Simulation summary

* rock salt CaSe [Fm-3m, no. 225]: revTPSS E_f -2.16 eV/atom; vs expt.: formation enthalpy -368.2 kJ/mol, or -1.908 eV/atom (B1, 298.15 K)
* Hg3Cs2S4 [Ibam, no. 72]: rVV10 volume per atom 30.1 Å³ per atom; vs expt.: volume 29.19 Å³/atom (293 K, diffraction)
* Ca(OH)2 [P-3m1]: r2SCAN+D4 elastic tensor component C33 50.8 GPa, elastic tensor component C44 13.9 GPa, elastic tensor component C66 37.9 GPa; vs expt.: C33 35.4 GPa (single crystal, Brillouin scattering), C44 11.4 GPa (single crystal, Brillouin scattering), C66 35 GPa (single crystal, Brillouin scattering)
* YNaTe4O10 [P4_2/nbc, no. 133]: rev-vdW-DF2 a-axis lattice constant 8.958 angstrom, unit-cell parameter c 13.489 angstrom; vs expt.: a = 8.934, c = 13.485 Å (298 K, diffraction)
* scheelite-type NaIO4 [I4_1/a, no. 88]: hybrid DFT (HSE06) calculated smallest direct band-gap energy E_g,dir 4.13 eV
* FeGdO3 [Pnma, no. 62]: r2SCAN+U, harmonic (remark: without LO-TO splitting) maximum zone-center phonon frequency (no LO-TO splitting) 649 cm-1; vs expt.: highest zone-centre phonon 640.5 cm⁻¹ (powder, 80 K, Raman)
* YAB (YAl3(BO3)4) [R32]: MS2 calculated energy band gap 5.92 eV; vs expt.: optical gap 7.5 eV (ultraviolet transmission cutoff)
* LaNi [Cmcm]: vdW-DF2 a-axis lattice constant 3.961 angstrom, length of lattice vector b 11.266 angstrom, unit-cell parameter c 4.535 angstrom; vs expt.: a = 3.907, b = 10.81, c = 4.396 Å (on the paper's own axes)
* Fe2Ta [P6_3/mmc, no. 194]: rVV10 spin contribution to the Ta magnetic moment 0.07 Bohr magnetons, spin contribution to the Fe magnetic moment 1.26 Bohr magnetons
* CdCl2-type NiCl2: optB88-vdW (remark: in its own antiferromagnetic order) total magnetic moment per atom 0.00 μ_B/atom
* monoclinic HfO2: PET-OMat (a learned potential that was trained on PBE), at its own relaxed structure and not DFT's E_f -3.55 eV/atom; vs expt.: formation enthalpy -1144.7 kJ/mol (monoclinic, 298 K)
* cubic Laves phase Ir2Y: MS2 E_f -0.76 eV/atom; vs expt.: formation enthalpy -0.616 eV per atom (give or take 0.029, by direct-synthesis calorimetry)
* thenardite (Na2SO4): HSE06+D3 E_f -1.97 eV/atom; vs expt.: formation enthalpy -1388 kJ/mol (powder, 298.15 K, evaluated calorimetric data)
* Mn3O4 [I41/amd]: optB86b-vdW (remark: without LO-TO splitting) maximum zone-center phonon frequency (no LO-TO splitting) 593 cm-1; vs expt.: highest zone-centre phonon 660 cm⁻¹ (tetragonal spinel, single crystal, 300 K, Raman scattering)
* rock salt RbH [Fm-3m, no. 225]: DFT (PBE) a-axis lattice constant 6.051 angstrom; vs expt.: a = 6.026 Å (298 K, diffraction)
* orthorhombic Ba2SiO4 [Pnma]: vdW-DF3-opt2 volume per atom 15.8 Å³ per atom; vs expt.: volume 15.84 Å³/atom (diffraction)
* SrGeO3 [Pm-3m, no. 221]: DFT (PBEsol) a-axis lattice constant 3.803 angstrom
* CsCl-type RhY: DFT (LDA) spin contribution to the Rh magnetic moment 0.00 Bohr magnetons
* columbite-type Nb2NiO6: LAK calculated energy band gap 2.78 eV; vs expt.: band gap 2.2 eV (columbite-type orthorhombic)
* trirutile Ta2ZnO6: r2SCAN+D3 a-axis lattice constant 4.726 angstrom, unit-cell parameter c 9.174 angstrom
* orthorhombic CrB: r2SCAN-L volume per atom 8.3 Å³ per atom; vs expt.: volume 8.50 Å³/atom (diffraction)
* MnNa2Ge2Se6 [I4/mcm, no. 140]: r2SCAN0 spin contribution to the Mn magnetic moment 4.48 Bohr magnetons
* SnGa2GeS6 [Fdd2, no. 43]: DFT (r2SCAN) a-axis lattice constant 7.219 angstrom, length of lattice vector b 45.662 angstrom, unit-cell parameter c 11.851 angstrom; vs expt.: a = 7.229, b = 45.366, c = 11.607 Å (298 K, diffraction, on the paper's own axes)
* Bi3O4Cl [C2/c, no. 15]: r2SCAN+rVV10 a-axis lattice constant 19.224 angstrom, length of lattice vector b 5.647 angstrom, unit-cell parameter c 5.676 angstrom, interaxial angle β 105.95 deg
* filled skutterudite Fe4LaSb12: PBE+D3 elastic tensor component C33 215 GPa, elastic tensor component C44 49.1 GPa, elastic tensor component C66 49.1 GPa
* paraelectric SbSI [Pnma, no. 62]: BLYP (remark: it relaxed far from the starting structure) clamped-ion dielectric permittivity ε(∞) 4.40; vs expt.: SbSI (phase not stated): electronic permittivity 10 (along c, 295 K)
* OsNaO3 [Pnma, no. 62]: DFT (PBE) G (polycrystalline average) 89.8 GPa, polycrystalline Young's modulus E 225 GPa, Poisson's ratio of a randomly oriented polycrystal 0.254, elastic tensor component C11 267 GPa, elastic tensor component C12 70.1 GPa, elastic tensor component C13 134 GPa
* NaCl-type LiH: HSE06+D3 E_f -0.54 eV/atom; vs expt.: formation enthalpy -90 kJ/mol (rock salt, 298 K)
* CuHgSe2O6 [P2_1/c, no. 14]: vdW-DF-cx (remark: in its own antiferromagnetic order) total magnetic moment per atom 0.00 μ_B/atom
* LiV3O8 [P21/m]: BLYP E_f -2.45 eV/atom
* Al3Sc2Y3O12 [Ia-3d, no. 230]: DFT (PBEsol) a-axis lattice constant 12.293 angstrom; vs expt.: a = 12.324 Å
* K2O2 [Cmce, no. 64]: DFT (LDA) a-axis lattice constant 6.501 angstrom, length of lattice vector b 6.747 angstrom, unit-cell parameter c 6.295 angstrom; vs expt.: a = 6.736, b = 7.001, c = 6.479 Å (diffraction, on the paper's own axes)